Computed values

Q: What does SG4 give for a Cu-for-Mo substitution (12-fold site) in Mo3B2 [P4/mbm, No. 127] (1 out of 18) (remark: doubtful)?
A: The substitution energy is 0.3 eV.

Task: estimate the AM05 result for MnPt5P [P4/mmm, No. 123].
Answer: density of states within about 0.4 eV of the Fermi level 0.454 states/eV per atom, spin polarisation near the Fermi level 32.98 % and largest spin moment on one atom 3.868 μB
Measurements on it find an ordered moment of 3.051 μB (for Mn, 9 K, powder neutron diffraction).

Task: estimate the rev-vdW-DF2 result for Zr2TaSe6 [P-1, No. 2].
Answer: density of states within about 0.4 eV of the Fermi level 0.344 states/eV per atom

Q: What does DFT-r2SCAN give for a CaYAuSn(110) slab [F-43m, No. 216] (film 5.2 angstroms in thickness)?
A: The electron affinity is 3.0 eV.

Q: What does r²SCAN+SOC give for SrLaAgIn [F-43m, No. 216] (remark: doubtful: it includes the strain energy of another functional's geometry)?
A: The formation energy is -0.4 eV per atom.

Task: estimate the r²SCAN+rVV10 result for an Y-for-Ti substitution in C15 TiCr2 (1 out of 8).
Answer: density of states within about 0.4 eV of the Fermi level 0.727 states/eV per atom

Task: estimate the DFT-PBEsol result for a Fe5Ir(110) slab [P4/mmm, No. 123] (film 7.9 angstroms in thickness).
Answer: density of states within about 0.2 eV of the Fermi level 1.283 states/eV per atom, spin polarisation near the Fermi level -2.14 % and largest spin moment on one atom 2.714 μB

Q: What does SevenNet-0 (machine-learned potential) give for Rh4Co [I4/m, No. 87]?
A: The shear modulus (Hill average) is 66.60 GPa, the Young's modulus (Hill average) is 183.4 GPa, the elastic constant C11 is 315.6 GPa, the elastic constant C12 is 201.7 GPa, the elastic constant C13 is 227.1 GPa and the elastic constant C33 is 291.2 GPa.